Computed values

crystal; space group; system; measured; theory; remark; result
LiBa2AlS4; P2_1/m, no. 11; substitutional phosphorus on the sulfur site (site 1 of 3), 1/16 substitution; -; B3PW91; doubtful; calculated widest gap near the Fermi level 1.867 eV
Ga4Al2N5P; R3, no. 146; neutral phosphorus on the aluminum site (site 2 of 2), supercell of 24 atoms; -; HSE06; -; "calculated widest gap near the Fermi level 1.422 eV; calculated gap between filled and empty levels 1.422 eV"
KYIn2Cl6; R3, no. 146; substitutional cadmium on the indium site (site 2 of 2), 1/6 substitution; -; PBEsol; -; "calculated widest gap near the Fermi level 1.461 eV; calculated gap between filled and empty levels 0.155 eV"
ZrSn2S5Se; Cm, no. 8; -; -; MN15; -; "calculated widest gap near the Fermi level 2.581 eV; calculated gap between filled and empty levels 2.581 eV"
Ga2AlB2As5; Cm, no. 8; substitutional germanium on the boron site (site 1 of 2), 1/12 substitution; -; HSE06; doubtful; calculated widest gap near the Fermi level 0.867 eV
NaLiY2F8; Cmcm, no. 63; -; -; TM; -; "calculated widest gap near the Fermi level 7.130 eV; calculated gap between filled and empty levels 7.130 eV"
Ca3VN3; Cmcm, no. 63; substitutional titanium on the vanadium site, 1/4 substitution; -; HSE06; -; "calculated widest gap near the Fermi level 1.187 eV; calculated gap between filled and empty levels 1.187 eV; net spin moment of the cell 1 μB; largest spin moment on one atom 0.353 μB"
SiCl2; Pnma; Bi substituting for Si, 1 in 8; -; HISS; doubtful; "calculated widest gap near the Fermi level 2.788 eV; net spin moment of the cell 0.000 μB; largest spin moment on one atom 0.027 μB"
GeSiN2O; Pc, no. 7; substitutional fluorine on the oxygen site (next to 1 Ge and 1 Si), 1/8 substitution; -; HSE06; -; "calculated widest gap near the Fermi level 1.720 eV; calculated gap between filled and empty levels 1.668 eV; net spin moment of the cell 1 μB; largest spin moment on one atom 0.184 μB"
pyrochlore-type indium disilicate; -; substitutional bismuth on the indium site, 1/8 substitution; -; HSE06; -; "calculated widest gap near the Fermi level 3.413 eV; calculated gap between filled and empty levels 3.413 eV"
magnesium cyanamide (MgCN2); R-3m, no. 166; substitutional tantalum on the magnesium site, 1/16 substitution; -; HSE06; -; "calculated widest gap near the Fermi level 3.044 eV; calculated gap between filled and empty levels 1.789 eV; net spin moment of the cell 3 μB; largest spin moment on one atom 1.866 μB"
In2GaAl3Sb6; Pmm2, no. 25; neutral aluminum-site vacancy (site 2 of 2), supercell of 48 atoms; -; HSE06; -; "calculated widest gap near the Fermi level 0.744 eV; calculated gap between filled and empty levels 0.000 eV"
CdBi2PbO6; R3, no. 146; substitutional nitrogen on the oxygen site (site 1 of 2), 1/24 substitution; -; HISS; doubtful: the cells may differ in a second way, such as a distortion that only some of them made, so their differences needn't come from the stated change; "calculated widest gap near the Fermi level 2.739 eV; calculated gap between filled and empty levels 2.739 eV"
zinc sulphate (ZnSO4); Pnma, no. 62; substitutional arsenic on the oxygen site (site 2 of 3), doped with 3.12% arsenic; -; SCAN0; doubtful; calculated widest gap near the Fermi level 3.453 eV
YCuTe2; P2/m; As substituting for Te (next to 2 Cu), 1 in 16; undoped YCuTe2 (low-temperature trigonal, P-3m1): band gap 0.6 eV (ceramic); r2SCAN; -; "calculated widest gap near the Fermi level 0.443 eV; calculated gap between filled and empty levels 0.000 eV"
B-vanadium(V) oxide; -; substitutional cobalt on the vanadium site, 1/8 substitution; undoped V2O5 (orthorhombic, Pmmn): optical gap 2.2 eV (single crystal, optical absorption edge); B3PW91; -; "calculated widest gap near the Fermi level 2.203 eV; calculated gap between filled and empty levels 2.203 eV; net spin moment of the cell 2 μB; largest spin moment on one atom 1.003 μB"
BaTlAs; P3m1, no. 156; -; -; HSE06; -; "calculated widest gap near the Fermi level 1.414 eV; calculated gap between filled and empty levels 1.414 eV"
YSc4InN6; P-3m1, no. 164; -; -; r2SCAN+D3(BJ)-ATM; -; "calculated widest gap near the Fermi level 0.731 eV; calculated gap between filled and empty levels 0.731 eV"
In3GaAl2Sb6; P2, no. 3; -; -; HSE06; -; "calculated widest gap near the Fermi level 0.872 eV; calculated gap between filled and empty levels 0.872 eV"
In3GaSe3S; R3m, no. 160; neutral selenium-site vacancy (site 1 of 3), supercell of 32 atoms; -; r2SCANh; -; "calculated widest gap near the Fermi level 1.003 eV; calculated gap between filled and empty levels 1.003 eV"
HfS3; P21/m; Ni substituting for S (site 3 of 3), 8.33% Ni; undoped HfS3 (ZrSe3 type, P21/m): optical gap 2.8 eV (optical absorption); LDA; -; "calculated widest gap near the Fermi level 0.610 eV; calculated gap between filled and empty levels 0.610 eV"
MgBeSn2As4; I-4, no. 82; substitutional strontium on the magnesium site, 1/4 substitution; -; r2SCANh; -; "calculated widest gap near the Fermi level 1.123 eV; calculated gap between filled and empty levels 1.123 eV"
FrRb2Au3; P4/mmm; -; -; mBEEF; -; "calculated widest gap near the Fermi level 0.945 eV; calculated gap between filled and empty levels 0.945 eV"
La2Y3LuO9; P3m1; neutral Lu-on-Y antisite (site 2 of 3), 45-atom cell; -; PBEsol; -; "calculated widest gap near the Fermi level 3.810 eV; calculated gap between filled and empty levels 3.810 eV"
Bi2SSe2; C2/m, no. 12; -; -; HSE06; -; "calculated widest gap near the Fermi level 1.015 eV; calculated gap between filled and empty levels 1.015 eV"
Li2RaGeSe4; I-42m; -; -; DD-RSH-CAM; -; "calculated widest gap near the Fermi level 2.909 eV; calculated gap between filled and empty levels 2.909 eV"
orthorhombic magnesium silicon nitride; Pna2_1, no. 33; -; band gap 5.6 eV (wurtzite-type superstructure, orthorhombic, powder, X-ray absorption and emission spectroscopy); HISS; -; "calculated widest gap near the Fermi level 6.518 eV; calculated gap between filled and empty levels 6.518 eV"
Ge2SSe3; Cm, no. 8; substitutional tellurium on the selenium site (site 1 of 3), 1/18 substitution; -; LDA; -; "calculated widest gap near the Fermi level 0.807 eV; calculated gap between filled and empty levels 0.807 eV"
rhombohedral bismuth(III) selenide; R-3m, no. 166; -; band gap 0.27 eV (tetradymite, 298 K); LDA; -; "calculated widest gap near the Fermi level 0.247 eV; calculated gap between filled and empty levels 0.247 eV"
Ag2CuPTe4; I-4, no. 82; -; -; HSE06; -; "calculated widest gap near the Fermi level 0.693 eV; calculated gap between filled and empty levels 0.693 eV"
ScGaAlN3; P6_3mc, no. 186; substitutional carbon on the nitrogen site (next to 3 Al and 1 Sc), 1/18 substitution; -; CAM-B3LYP; doubtful; calculated widest gap near the Fermi level 5.200 eV
Sc5AlN6; P-3m1, no. 164; substitutional hafnium on the scandium site (site 3 of 3), 1/20 substitution; -; r2SCAN+D3(BJ); -; "calculated widest gap near the Fermi level 0.388 eV; calculated gap between filled and empty levels 0.000 eV"